Simulation summary

According to r2SCAN, BaTiPoO₆ in P3̄1c, #163 has a volume of 16.0 Å³ per atom.
At the r2SCAN level, ordered YNi₂In₀.₅Ga₁.₅ in P4̄m2, #115 shows a volume of 16.8 Å³ per atom.
At the r2SCAN level, Y₂Mo₃O₁₂ in Pba2, #32 shows a volume of 16.6 Å³ per atom. Experimentally, Y2Mo3O12 (Pba2) has a volume of 16.54 Å³/atom (293 K, diffraction).
At the r2SCAN level, ZnMn₄Se₈ in F4̄3m, #216 shows a volume of 21.9 Å³ per atom.
At the r2SCAN level, Y₃NbPd₁₂ in P4/mmm, #123 shows a volume of 16.6 Å³ per atom.
At the r2SCAN+rVV10 level, RbSc₂Cl₆ in C2/m, #12 shows a volume of 29.6 Å³ per atom.
At the r2SCAN+rVV10 level, K2AgSbS4 in Pnn2 shows a volume of 26.3 Å³ per atom. In the lab, it shows a volume of 27.04 Å³/atom (diffraction).
At the r2SCAN level, ScMgNiIr in F4̄3m, #216 shows a volume of 15.2 Å³ per atom.
At the r2SCAN level, Sr₂AgAu₃Ge₄ in P4̄m2, #115 shows a volume of 21.5 Å³ per atom.
At the r2SCAN level, LiSr₂IO₆ in Fm3̄m, #225 shows a volume of 12.3 Å³ per atom.
At the r2SCAN level, YPd₆Au₆ in Immm, #71 shows a volume of 17.6 Å³ per atom.
At the r2SCAN level, LiMnAlH6 in P21/c shows a volume of 8.0 Å³ per atom.
According to r2SCAN, TiCo₆Si₆ in P6/mmm, #191 has a volume of 11.4 Å³ per atom.
At the r2SCAN level, UPd₂Sn in Pnma, #62 shows a volume of 20.3 Å³ per atom.
According to r2SCAN+rVV10, Re₂NS₂Cl₁₁ in C2/c, #15 has a volume of 25.3 Å³ per atom.
At the r2SCAN+U level, NiInF6 in P-1 shows a volume of 12.3 Å³ per atom.